DFT results

PtSSe in P3m1 by HSE06 -> calculated widest gap near the Fermi level 0.520 eV, calculated gap between filled and empty levels 0.520 eV
GaF3 in R-3c, rhombohedral, neutral Ga-site vacancy, 32-site supercell by HSE06@PBE -> calculated widest gap near the Fermi level 3.521 eV, calculated gap between filled and empty levels 2.433 eV, net spin moment of the cell 3 μB, largest spin moment on one atom 0.369 μB; vs experiment: undoped GaF3 (R-3c): band gap 9.8 eV
M-YTaO4 in C2/c, Ca substituting for Y, 1 in 4 by HSE06 -> calculated widest gap near the Fermi level 5.161 eV, calculated gap between filled and empty levels 0.196 eV, net spin moment of the cell 1 μB, largest spin moment on one atom 0.281 μB; vs experiment: undoped YTaO4 (C2/c): band gap 5.0 eV (transmittance)
Ag2S in Cmcm, orthorhombic, neutral S-site vacancy, -2.4% biaxial strain in the (001) plane, 24-atom supercell by PBEsol -> calculated widest gap near the Fermi level 0.607 eV, calculated gap between filled and empty levels 0.607 eV; vs experiment: undoped Ag2S (α, monoclinic): band gap 1.0 eV (298 K, approximate)
Ga7Te10 in R32, rhombohedral, neutral Ga-site vacancy (site 3 of 3), 34-site supercell by PBEsol -> calculated widest gap near the Fermi level 0.808 eV, calculated gap between filled and empty levels 0.000 eV
Ga2AlP2As in I-4m2, tetragonal, Sn on the Ga site, substitution level 1/10 by PBEsol -> calculated widest gap near the Fermi level 1.182 eV, calculated gap between filled and empty levels 0.000 eV
HgZn3S3Se in P3m1, neutral Se interstitial, 32-atom cell by HSE06@PBE -> calculated widest gap near the Fermi level 1.922 eV, calculated gap between filled and empty levels 1.922 eV
SnSiGe2 in P-4m2, tetragonal, neutral antisite Sn on the Ge sublattice, 32-site supercell by HSEsol -> calculated widest gap near the Fermi level 0.462 eV, calculated gap between filled and empty levels 0.462 eV
CdZnSn2O6 in R3, rhombohedral, neutral antisite Cd on the Zn sublattice, 40-site supercell by PBEsol -> calculated widest gap near the Fermi level 1.272 eV, calculated gap between filled and empty levels 1.272 eV
HfZr3O8 in Pmm2, orthorhombic, Bi on the Zr site (site 1 of 2), substitution level 1/6 by HSE06 -> calculated widest gap near the Fermi level 3.655 eV, calculated gap between filled and empty levels 0.890 eV, net spin moment of the cell 0.988 μB, largest spin moment on one atom 0.153 μB
LiAlW2O8 in P2, monoclinic by HSE06@PBE -> calculated widest gap near the Fermi level 4.831 eV, calculated gap between filled and empty levels 4.831 eV
Cd4ZnSe5 in I-4m2, tetragonal, P on the Se site (site 1 of 3), x_P = 4% by r²SCAN+rVV10 -> calculated widest gap near the Fermi level 1.010 eV, calculated gap between filled and empty levels 0.000 eV
CaMgAsBr in Pmm2, orthorhombic, P on the As site, substitution level 1/8 by HSE06@PBE -> calculated widest gap near the Fermi level 1.707 eV, calculated gap between filled and empty levels 1.707 eV
Al7P2As5 in R3m, rhombohedral, neutral Al-site vacancy (site 4 of 7), 56-site supercell by HSEsol (remark: doubtful: the moment doesn't fit the electron count, so bands are partly filled on this k-mesh) -> calculated widest gap near the Fermi level 0.745 eV, calculated gap between filled and empty levels 0.000 eV, net spin moment of the cell 1.5 μB, largest spin moment on one atom 0.337 μB
Mo2S3Se in P3m1, trigonal, neutral antisite S on the Se sublattice, 24-site supercell by HSEsol -> calculated widest gap near the Fermi level 1.244 eV, calculated gap between filled and empty levels 1.244 eV; vs experiment: Mo2S3Se (alloy, P63/mmc): optical gap 1.79 eV (1 layer, photoluminescence)
rutile-type SiO2, F on the O site, x_F = 6.25% by r2SCAN -> calculated widest gap near the Fermi level 5.108 eV, calculated gap between filled and empty levels 0.000 eV; vs experiment: undoped SiO2 (P42/mnm): optical gap 8.75 eV (single crystal, 290 K, optical absorption threshold)
SnSiS2Se2 in Pm, monoclinic, neutral S-site vacancy (next to 1 Si and 2 Sn), 24-site supercell by LDA -> calculated widest gap near the Fermi level 0.325 eV, calculated gap between filled and empty levels 0.325 eV
GeSi2 in P3m1, trigonal by GFN1-xTB (tight binding) -> calculated widest gap near the Fermi level 0.372 eV, calculated gap between filled and empty levels 0.372 eV
Mg3S2Te in P3m1, trigonal by r2SCAN -> calculated widest gap near the Fermi level 1.939 eV, calculated gap between filled and empty levels 1.939 eV
W3MoS4Se4 in P1 by PBE0@PBE -> calculated widest gap near the Fermi level 1.908 eV, calculated gap between filled and empty levels 1.908 eV
Ge4SSe2Te in Pm, monoclinic, neutral Te-site vacancy, 32-site supercell by HSE06@PBE -> calculated widest gap near the Fermi level 0.880 eV, calculated gap between filled and empty levels 0.880 eV
Ge3SiO8 in P2/m, monoclinic, Al on the Ge site (site 2 of 2), x_Al = 16.7% by r2SCAN -> calculated widest gap near the Fermi level 3.017 eV, calculated gap between filled and empty levels 0.000 eV
SiGe5N8 in Cc, neutral Ge vacancy (site 3 of 5), 28-atom cell by PBEsol -> calculated widest gap near the Fermi level 1.779 eV, calculated gap between filled and empty levels 0.000 eV
Ga4AlPAs4 in Cm, monoclinic, neutral antisite P on the As sublattice (site 1 of 4), 30-site supercell by HSE06@PBE -> calculated widest gap near the Fermi level 1.660 eV, calculated gap between filled and empty levels 1.660 eV
CdZn2Se3 in P3m1, trigonal, neutral Se-site vacancy (next to 3 Cd and 1 Zn), 24-site supercell by PBEsol -> calculated widest gap near the Fermi level 1.270 eV, calculated gap between filled and empty levels 1.270 eV
Al2B3N5 in R3m, rhombohedral by PBEsol -> calculated widest gap near the Fermi level 2.525 eV, calculated gap between filled and empty levels 2.525 eV
BPS4 in I222, neutral P-on-S antisite, under +2.4% of biaxial strain in the (001) plane, 36-atom cell by r²SCAN0 (remark: doubtful) -> calculated widest gap near the Fermi level 2.839 eV; vs experiment: undoped BPS4 (alloy, Ibam): band gap 3.3 eV (UV-vis-NIR spectroscopy)
CSi2O6 in C2 by HSE06@PBE -> calculated widest gap near the Fermi level 8.254 eV, calculated gap between filled and empty levels 8.254 eV
LaAuO2 in R-3m, rhombohedral by HSE06 -> calculated widest gap near the Fermi level 3.763 eV, calculated gap between filled and empty levels 3.763 eV
BeZn5O6 in P31m, trigonal, B on the Zn site (site 1 of 2), x_B = 6.67% by PBE -> calculated widest gap near the Fermi level 1.361 eV, calculated gap between filled and empty levels 0.000 eV
YPtBi in F-43m, cubic, Sb on the Bi site, substitution level 1/8 by B3LYP -> calculated widest gap near the Fermi level 0.490 eV, calculated gap between filled and empty levels 0.490 eV
magnesite (MgCO3), Cd on the Mg site, substitution level 1/8 by HSE06@PBE -> calculated widest gap near the Fermi level 6.807 eV, calculated gap between filled and empty levels 6.807 eV